DFT results

LAK run on Pb4P2IBr in P2/m, on the lattice of Ba4P2IBr finished: theoretical bandgap energy = 0.3 eV
GFN1-xTB (tight binding) run on SnPbGe3Si3 in Pm, +0.8% biaxial strain in the (001) plane (remark: without LO-TO splitting) finished: highest Γ-point phonon frequency = 322 1/cm
rVV10 run on I in No. 13, under biaxial strain of +2% in the (001) plane (remark: without LO-TO splitting) finished: highest Γ-point phonon frequency = 140 1/cm [experiment: unstrained I (Cmce): highest zone-centre phonon 189.3 cm⁻¹ (Raman spectroscopy)]
HSE06+BSE run on TlMgBiBr6 in No. 149 finished: refractive index n at 589 nm with electron-hole interaction = 2.410
DFT-r2SCAN run on Ni2AlSi in Fm-3m, on the lattice of Ru2AlSi (remark: without LO-TO splitting) finished: highest Γ-point phonon frequency = 265 1/cm
DFT-r2SCAN run on Y3ZnIn2Al3 in No. 189 finished: ρph(300 K) in the ab plane = 29.33 micro-ohm cm, phonon resistivity ρph parallel to c at T = 300 K = 42.51 micro-ohm cm, total EPC strength λ = 0.363, average distance an electron travels between collisions at 300 K = 6.737 nm
DFT-PBEsol run on orthorhombic BaSi2, under biaxial strain of -0.8% in the (010) plane (remark: doubtful) finished: static relative permittivity = 21
DFT-PBEsol run on ScInAl2N4 in No. 115, under biaxial strain of +1.2% in the (100) plane finished: total energy per atom referenced to zero strain = 3.584 meV per atom, mean in-plane stress σ∥ (positive = tensile) = 3.912 GPa
DFT (LDA) run on NaLi2P in No. 225 finished: theoretical minimum direct band gap = 2.231 eV
DFT-r2SCAN run on Ga2S3 in No. 109 finished: ΔHf = -0.8 eV per atom [experiment: Ga2S3 (Cc): formation enthalpy -516.3 kJ/mol, or -1.07 eV/atom (298 K)]
DFT-r2SCAN run on Fr2NaGaCl6 in Fm-3m finished: theoretical density = 4.373 g/cm^3, avg. NN distance rNN = 2.699 Å, a = 10.45 Å, average Cl nearest-neighbor distance = 2.393 Å
DFT-r2SCAN run on ScTi5 in No. 189 finished: bulk resistivity × MFP, c direction = 17.19 10⁻¹⁶ Ω m²